Calculated properties

| compound | symmetry | case | functional | result | expt. |
|---|---|---|---|---|---|
| MnAlSi | P4/nmm | - | optPBE-vdW | magnetic moment per atom 0.5 μB per atom | - |
| Ba3P2O8 | R-3m | Sc substituting for Ba (6-fold site), 8.33% Sc | HSE06 | cell length a 5.600 Å; lattice parameter c 20.85 Å; lattice volume change on a per-atom basis -1.906 % | - |
| NaMoF6 | Fm-3m | - | r2SCAN | volume 18 Å³ per atom | volume 17.19 Å³/atom (diffraction) |
| Mn2Rh3Sb (10-10) surface | P-3m1 | film thickness 7.5 Å | r2SCAN | D(E) averaged from about 0.2 eV below to about 0.2 eV above EF 0.528 states/eV per atom; spin polarization around the Fermi energy 21.29 %; largest local magnetic moment (spin contribution) 4.203 Bohr magnetons | - |